When LiSr2NS (space group P4/mmm) is calculated with PBEsol+D3, the G$_{VRH}$ is 44.12 GPa, the Young's modulus (Voigt–Reuss–Hill average) is 107.3 GPa, the elastic modulus C$_{11}$ is 162.5 GPa, the elastic modulus C$_{12}$ is 32.47 GPa, the elastic modulus C$_{13}$ is 17.30 GPa and the elastic modulus C$_{33}$ is 117.8 GPa.
We ran PET-OMAD-S (machine-learned potential) on niobium gallium carbide (space group R3m, rhombohedral) and found that its formation energy is -0.59 eV atom⁻¹.
We ran r²SCAN+D3(BJ)-ATM on ZnPd$_6$Hf (space group P4/mmm, tetragonal) (ε$_{biax}$ = +0.75% in the (001) plane) and found that its cell volume per atom is 15.1 Å³/atom.
When ZrIn$_2$F$_6$ (space group C2/m, monoclinic) (uniaxial strain ∥ [100]: +1%) is calculated with r²SCAN, the strain energy E$_s$ is 0.204 meV atom⁻¹ and the uniaxial tensile stress (negative in compression) is 0.361 GPa.
When GaBa$_2$ (space group I4/mmm, tetragonal) is calculated with HSE06, the elastic modulus C$_{13}$ is 7.14 GPa, the elastic modulus C$_{33}$ is 18.46 GPa, the elastic modulus C$_{44}$ is 8.12 GPa, the Poisson's ratio ν$_H$ in the Hill approximation is 0.213, the longitudinal sound velocity v$_l$ (polycrystalline) is 2.589 km s⁻¹ and the transverse acoustic velocity v$_T$ in polycrystalline form is 1.562 km s⁻¹.
When WMoGe2Si2 (space group Amm2) is calculated with HSE06, the DOS near E$_F$ (about ±0.2 eV) is 0.059 states/eV per atom.
When Y$_2$GeMoO$_8$ (space group I-4, tetragonal) is calculated with LMBJ, the electron effective mass m* is 3.27 m0.
We ran HISS on AuSc$_2$Hf (space group P4/mmm, tetragonal) and found that its DOS near E$_F$ (about ±0.2 eV) is 0.667 states/eV per atom and its Fermi-surface average of v$_F$ is 3.996 10⁵ m/s.
We ran GGA-PBEsol on NiCoO$_3$ (space group R-3, rhombohedral) and found that its cell volume per atom is 8.6 Å³/atom.
We ran HSE06 on NbLa$_2$AsO$_8$ (space group I-4m2, tetragonal) and found that its calculated E$_{gap}$ is 6.10 eV.
We ran r²SCAN on calcium trisulfide (space group Aea2, orthorhombic) (ε$_{biax}$ = -2.25% in the (001) plane) and found that its unit cell dimension a is 6.570 angstrom, its b lattice parameter is 7.614 angstrom, its unit-cell parameter c is 7.020 angstrom, its ρ$_{calc}$ is 2.577 g/cm^3, its mean nearest-neighbour (NN) spacing is 2.265 angstrom and its smallest first-neighbour distance of sulfur is 2.072 angstrom.
We ran PBEsol+DMFT on NiCo$_3$Rh$_2$ (space group C2/m, monoclinic) and found that its largest long-lived d-shell local moment in the paramagnetic state is 0.991 μ_B, its maximum equal-time d-shell moment is 1.712 μ_B and its quasiparticle mass renormalization is 2.233.
We ran HSE06 on AgCo$_3$Ru$_2$ (space group P4/mmm, tetragonal) (remark: doubtful: it relaxed to a cell whose proportions differ from the given one's by over 8%) and found that its elastic modulus C$_{13}$ is 125.6 GPa, its elastic modulus C$_{33}$ is 190.1 GPa, its elastic modulus C$_{44}$ is 69.13 GPa, its largest local magnetic moment (spin contribution) is 2.277 μ_B, its Poisson's ratio ν$_H$ in the Hill approximation is 0.320 and its longitudinal sound velocity v$_l$ (polycrystalline) is 4.919 km s⁻¹.
When CuAu-ordered copper indium disulfide (space group P-4m2, tetragonal) (ε$_{biax}$ = +1.5% in the (110) plane) is calculated with LDA (remark: without LO-TO splitting), the top zone-centre optical mode is 313 1/cm. In the lab, unstrained CuInS2 (I-42d) shows a highest zone-centre phonon of 328 cm⁻¹ (infrared spectroscopy).
When Mo$_4$HfSc (space group F-43m, cubic) is calculated with LDA, the DOS near E$_F$ (about ±0.2 eV) is 0.721 states/eV per atom.
We ran evGW0@r²SCAN on TaCu$_3$S$_3$Se (space group R3m, rhombohedral) (same cell size and shape as Cu$_3$VS$_3$Se) and found that its calculated E$_{gap}$ is 2.78 eV.
When CdCa$_3$F$_8$ (space group Pm-3m, cubic) is calculated with r²SCAN, the compression modulus is 96 GPa.
When BaCaC4N4S4 (space group C2, No. 5) is calculated with r²SCAN, the cell volume per atom is 19.7 Å³/atom.
When Sc$_3$Te$_2$Se (space group P-3m1, trigonal) (uniaxial strain ∥ [0001]: -3%) is calculated with r²SCAN, the lowest zone-centre optic mode frequency (negative when imaginary) is 100.0 1/cm.
We ran PET-OMAD-S (machine-learned potential) on rhodium aluminide (space group R-3m, rhombohedral) and found that its compression modulus is 190 GPa.
We ran SevenNet-l3i5 (machine-learned potential) on AgP$_3$O$_6$ (space group P2/m, monoclinic) and found that its formation energy is -0.91 eV atom⁻¹.
We ran HSE06+D3 on GaBr$_2$I (space group P-1, triclinic) (under an applied pressure of 2 GPa) and found that its unit cell dimension a is 6.671 angstrom, its b lattice parameter is 6.735 angstrom, its unit-cell parameter c is 7.447 angstrom, its ρ$_{calc}$ is 4.676 g/cm^3, its mean nearest-neighbour (NN) spacing is 2.357 angstrom and its smallest first-neighbour distance of gallium is 2.269 angstrom.
When AgInAu2Sn2 (space group R3m) is calculated with MACE-MPA-0 (machine-learned potential), the compression modulus is 59 GPa.
We ran DD-RSH-CAM on Ca$_4$Cl$_3$FAt$_4$ (space group I-42m, tetragonal) and found that its calculated direct gap E$_g$,dir is 4.792 eV.
We ran r²SCAN on Ru$_6$Hf$_2$B (space group Fm-3m, cubic) and found that its EPC constant λ is 0.991 and its electronic mean free path ℓ at 300 K is 3.010 nm.
We ran GGA-PBEsol on GaAl$_3$Sc$_4$O$_{12}$ (space group P-1, triclinic) and found that its calculated E$_{gap}$ is 4.73 eV.
When Cu$_2$YLaO$_2$Te$_2$ (space group P4mm, tetragonal) is calculated with MACE-MPA-0 (machine-learned potential), the elastic modulus C$_{44}$ is 17.61 GPa and the Poisson's ratio ν$_H$ in the Hill approximation is 0.338.
When Pb$_4$CaS$_5$ (space group Immm, orthorhombic) is calculated with PET-MAD-S 1.6 (machine-learned potential), the formation energy is -1.05 eV atom⁻¹.
When Hf$_3$Te$_2$SeH$_3$I$_3$ (space group Cm, monoclinic) is calculated with TASK, the hole effective mass m$_h$* harmonically averaged over directions is 0.631 m0.
When GaZn$_3$Pd$_3$Ba$_3$Si$_2$ (space group Cm, monoclinic) is calculated with r²SCAN, the cell volume per atom is 23.8 Å³/atom.
When PdCu2 (space group P-3m1) is calculated with GGA-PBEsol, the cell volume per atom is 12.6 Å³/atom.
When YbBaB$_2$O$_6$ (space group R-3, rhombohedral) is calculated with r²SCAN, the G$_{VRH}$ is 28.15 GPa, the Young's modulus (Voigt–Reuss–Hill average) is 75.45 GPa, the elastic modulus C$_{11}$ is 157.1 GPa, the elastic modulus C$_{12}$ is 64.81 GPa, the elastic modulus C$_{13}$ is 62.54 GPa and the elastic modulus C$_{33}$ is 73.95 GPa.